Simulation summary

- EuRu2P2 (I4/mmm): PBE highest magnetic moment on any atom 6.71 Bohr magnetons, μ0M 0.93 T, absolute value of the spin polarization at EF 39 %, E(lowest non-FM order) − E(FM) 12 meV per magnetic atom
- Ra2P2PoS5 (P-1): r2SCAN+D4 atomic volume 29.1 Å^3/atom
- Cs3GaF6 (C2/m): HSE06 calculated min. direct gap 8.53 eV
- lutetium fluoride (LuF3) (R-3c): r2SCAN+U+rVV10 calculated min. direct gap 6.74 eV
- U2BN2 (Cmcm): r2SCAN formation energy per atom -1.32 eV atom⁻¹
- BaMg2Br6 (P-31m): r2SCAN+rVV10 formation energy per atom -1.94 eV atom⁻¹
- cesium hydride (CsH) (P63/mmc): HSE06 calculated energy band gap 3.14 eV [measured: CsH (Fm-3m): band gap = 4.4 eV (at zero pressure)]
- BaIr2B2C (I4/mmm): r2SCAN formation energy per atom -0.21 eV atom⁻¹
- Gd7O3N5 (Cm): PBE mass per unit volume 8.35 g/cm3, formation energy with respect to competing phases 47 meV per atom, cohesive energy 6.25 eV atom⁻¹
- HoMoBS (P63mc): PBE formation energy per atom -0.66 eV atom⁻¹
- Tl6PbI10 (P-31c): r2SCAN+rVV10 mass per unit volume 7.00 g/cm3, cohesive energy 2.54 eV atom⁻¹ [measured: Tl6PbI10 (P-62c): density = 6.87 g/cm³]
- YCoB4 (Imma): r2SCAN formation energy per atom -0.50 eV atom⁻¹
- Mg2VO4 (P4122): r2SCAN+U formation energy per atom -2.81 eV atom⁻¹
- Fe3V3Mo2O18 (P21/m): r2SCAN calculated energy band gap 1.65 eV
- ilmenite-type TiSnO3: r2SCAN+rVV10 B0 44 GPa [measured: bulk modulus = 23 GPa (synchrotron powder diffraction in a diamond anvil cell to 19 GPa)]
- ThMn2B6 (Immm): r2SCAN absolute value of the spin polarization at EF 0.0 %